How well do first-principles methods describe β-NaFeO2-type MgSiN2?

Highest zone-center phonon (calculated without LO-TO splitting). Calculations give 946.2 cm⁻¹ with PBEsol, 981 cm⁻¹ with r2SCANh, 930.6 cm⁻¹ with PBE, 974.3 cm⁻¹ with r2SCAN+D4, 968.2 cm⁻¹ with r2SCAN, 932.8 cm⁻¹ with PET-OMat-S (machine-learned potential) and 978.3 cm⁻¹ with r2SCAN+D3(BJ). Measurements give 1026 cm⁻¹ (wurtzite-derived orthorhombic, powder, Raman).

Longitudinal speed of sound. Calculations give 10.4 km/s with r2SCAN and 10.36 km/s with r2SCAN, from the elastic constants. Measurements give 10.33 km/s (polycrystal).

Band gap. Calculations give 4.86 eV with MS0, 5.49 eV with mBJ, 4.03 eV with vdW-DF-cx, 6.27 eV with PBE0, 6.60 eV with DD-r2SCANH, 3.99 eV with PBE, 4.72 eV with r2SCAN+D3(BJ)-ATM, 4.06 eV with revPBE, 6.96 eV with M05, 4.76 eV with r2SCAN, 4.46 eV with MS-PBEl, 5.55 eV with HSE06, 4.09 eV with PBE+D3(BJ) and 6.28 eV with GW (G₀W₀@r2SCAN). Experiment gives 5.6 eV (wurtzite-type superstructure, orthorhombic, powder, X-ray absorption and emission spectroscopy).

Static dielectric constant. Calculations give 8.789 with PBE, 8.8 with PBEsol, 8.3 with r2SCAN, 8.178 with r2SCAN+D3(BJ), 8.217 with r2SCAN+D4 and 8.2 with r2SCANh. Experiment gives 9.5 (powder) and 10 (powder).

Transverse speed of sound. Calculations give 6.01 km/s with r2SCAN and 6.01 km/s with r2SCAN, from the elastic constants. Experiment gives 5.99 km/s (polycrystal).

Poisson's ratio. Calculations give 0.25 with r2SCAN. In the lab it is 0.246 (powder) and 0.237 (ceramic).

Debye temperature. Calculations give 904 K with r2SCAN and 901 K with r2SCAN, from the elastic constants. Measurements give 900 K (polycrystal, from elastic constants).

Lattice thermal conductivity at 300 K. Calculations give 24.81 W/(m K) with Slack's formula on r2SCAN's elastic constants, 58.5 W/(m K) with Boltzmann equation in the hybrid HSE06, 58.52 W/(m K) with Boltzmann equation in the hybrid HSE06, by the Boltzmann equation in HSE06, 59.59 W/(m K) with Boltzmann equation in r2SCAN+rVV10, 52.38 W/(m K) with Boltzmann equation in PBEsol, 58 W/(m K) with r2SCAN and 58.3 W/(m K) with Boltzmann equation in r2SCAN. Measurements give 23 W/(m K) (thermal conductivity, ceramic, 300 K).

Density. Calculations give 3.16 g/cm³ with HSE06, 3.16 g/cm³ with r2SCAN+rVV10, 3.197 g/cm³ with LDA, 3.15 g/cm³ with r2SCAN, 3.081 g/cm³ with PBE, 3.17 g/cm³ with r2SCANh, 3.132 g/cm³ with PBEsol and 3.138 g/cm³ with derived from the RPA on the volume (on r2SCAN's orbitals). Measurements give 3140 kg/m³, or 3.14 g/cm³ (ceramic, 300 K) and 3.12 g/cm³ (X-ray density, X-ray powder diffraction).

Young's modulus. Calculations give 261 GPa with PBE, 284 GPa with r2SCAN, 283 GPa with r2SCAN+rVV10, 272 GPa with LDA, 285 GPa with HSE06 and 260 GPa with PBEsol. Experiment gives 281 GPa (ceramic).